## Cr₂RhN in R3m, #160
HSE06 hybrid DFT results
remark: doubtful: it includes the strain energy of another functional's geometry
formation energy per atom: 0.3 eV per atom

## Cr4Fe8Al3Ga in P-43m
PBEsol+DMFT results
maximum long-time d-shell magnetic moment in the paramagnetic phase: 2.206 μ_B
maximum equal-time d-shell moment: 2.725 μ_B

## Mg₂TaN₃(010) slab in C2/m, #12, film thickness 13.9 Å
HISS+SOC results
remark: doubtful: it includes the strain energy of another functional's geometry
surface energy: 3.6 J m-2

## BeZnS₂, (010) film, approximately 12 Å in thickness, {10-10}-oriented with respect to the parent hexagonal axes
MS-PBEl results
ionization energy: 6.1 eV

## MgHg4Te5 in Cm, Ga substituting for Hg (site 3 of 4), 1 in 12
HSE06 hybrid DFT results
theoretical largest gap near EF: 0.207 eV
theoretical energy gap between occupied and unoccupied states: 0.000 eV

## MoRh3Zn2 in P4/mmm, (110) surface, 4.0 Å film
r2SCAN meta-GGA results
surface energy: 2.2 J m-2

## Y₃ScAg₂(101) slab in P4/mmm, #123, film thickness 13.6 Å
DFT-LDA results
remark: doubtful: it includes the strain energy of another functional's geometry
surface energy: 1.5 J m-2

## BaHCl in P4/nmm
DFT (PBEsol) results
cell volume per atom: 22 Å^3/atom
expt.: volume = 23.29 Å³/atom (diffraction)

## Ga₅Al₃P₅As₃ in Pm, #6, O incorporated on the P sublattice (site 5 of 5), site fraction 1/10
BEEF-vdW results
remark: doubtful: the moment doesn't fit the electron count, so bands are partly filled on this k-mesh
M_tot per cell: 0.873 μ_B
largest single-site spin moment (m_max): 0.212 μ_B

## SrCu2AsSb in P4/nmm, (100) surface, 4.4 Å film
HSEsol results
workfunction: 4.1 eV

## Y₃Sc₃RuBi₂ in P31m, #157, Pb incorporated on the Bi sublattice, site fraction 1/6
r2SCAN meta-GGA results
remark: doubtful: the average over energy may be far from the value at the Fermi level itself, and can even change the other way
DOS within ~0.4 eV of EF: 0.850 states/eV per atom

## W₂IrCo in P4/mmm, #123
HSE03 results
DOS within ~0.4 eV of EF: 0.405 states/eV per atom